Simulation summary

Formula, Space group, Case, Theory, Remark, Computed VBM–CBM gap [eV], experiment
wurtzite SiC, -, "(10-10) biaxial strain, ε = -0.75%", GFN1-xTB (tight binding), -, 2.7, "unstrained SiC (2H, P63mc): band gap 3.3 eV (298 K, indirect, approximate)"
Sn4Pb4C5Ge3, "P3m1, No. 156", -, vdW-DF-C09, -, 0.0, -
LaYAl2O6, "I-42m, No. 121", "(001) biaxial strain, ε∥ = +2.4%, ε⊥ = 0", HSE06@PBE, -, 5.5, -
YSc2Al2N5, "R-3m, No. 166", -, RPBE, -, 0.5, -
MgAlSe2I, "P2/m, No. 10", under +5.4% shear between [001] and [010], PBE0@PBE, "doubtful: the k-points may have missed a band edge, or a crossing of bands", 2.7, -
GaAlS3, "Cc, No. 9", "(001) biaxial strain, ε = -0.75%", PBE0@PBE, -, 4.1, -
BiSbI6, "R3, No. 146", -, PBE+D3(BJ), -, 2.1, -
ZrNbRu2Si2, "Pm, No. 6", "uniaxial strain ∥ [100]: +2%, transverse dimensions constant", PBE, -, 0.0, -
Mg4Zr2SnSiN8, "P1, No. 1", -, mBJ, -, 3.5, -
Ge3NbSe8, "Pm-3m, No. 221", under an applied pressure of 4.5 GPa, RPBE, -, 0.0, -
TaN, P63/mmc, -0.5% biaxial strain in the (11-20) plane, r2SCAN, -, 0.0, "unstrained TaN (ε, hexagonal B35): band gap 0 eV (a metal, no gap)"
Li7SbO6, "R3, No. 146", under +2.4% shear between [1-100] and [11-20], HSE06@PBE, -, 5.5, -
HgZn3S2Te2, P3m1, -1% biaxial strain in the (0001) plane, PBEsol, -, 0.0, -
ZnGeSn2N4, "I-4, No. 82", "(001) biaxial strain, ε = -1.6%", PBE, -, 0.0, -
cubic ZrO2, Fm-3m, -, GW (G0W0 from PBE), -, 4.7, "band gap 6.1 eV (cubic, direct)"
PbSnO3, "Amm2, No. 38", -, PBE0@PBE, -, 2.8, "PbSnO3 (Fd-3m): band gap 2.8 eV (powder, UV-vis diffuse reflectance)"
cubic SrTiO3, "Pm-3m, No. 221", "(001) biaxial strain, ε = +1%", HSE06, -, 3.3, "unstrained SrTiO3 (Pm-3m): band gap 3.2 eV (powder, photoelectrochemical photocurrent spectrum)"
CuAu-ordered InGaP2, P-4m2, +3% biaxial strain in the (001) plane, HSE06@PBE, -, 1.2, "unstrained Ga0.5In0.5P (alloy, F-43m): band gap 1.9 eV (298 K, direct, random alloy (disordered Ga/In))"
ZrMoS4, -, "ultrathin sheet, in-plane εxx = εyy = +0.5%", GFN1-xTB (tight binding), -, 0.3, -
chalcopyrite AgAlSe2, "I-42d, No. 122", -, PBE, -, 1.2, "band gap 2.7 eV (powder, diffuse reflectance)"
Ge9C, "Imm2, No. 44", -, PBE, -, 0.0, -
rutile HfO2, "P4_2/mnm, No. 136", "(001) biaxial strain, ε = +0.8%", GW (G0W0 from PBE), -, 5.7, unstrained HfO2 (phase not stated): band gap 5.5 eV (bulk)
ZrTaSe4, P-3m1, -, vdW-DF-cx, -, 0.0, -
CuZnCl4, "P-4m2, No. 115", "(001) biaxial strain, ε = -0.75%", PBE+D3, -, 0.0, -
Al3PAsSb, "P3m1, No. 156", -, r2SCAN, -, 0.8, -
SnSi4C5, I-4, -, GFN1-xTB (tight binding), -, 2.0, -
Ga2AlAs3, "Imm2, No. 44", -, HSE06@PBE, -, 1.6, -
TiRu, "P-6m2, No. 187", -, SCAN, -, 0.0, "TiRu (B2, Pm-3m): band gap 0 eV (a metal, no gap)"
Cd2F3Cl, "R3m, No. 160", under an applied pressure of 2 GPa, PBE0@PBE, -, 4.9, -
In2GaAlS6, P-6m2, at 0.5 GPa, GW (G0W0 from PBE), -, 0.9, -
MgCdSe2, "R3m, No. 160", -, HSE06, -, 2.2, -
Tl2Ge2Cl3Br3, "P-4m2, No. 115", -, HSE06@PBE, -, 0.7, -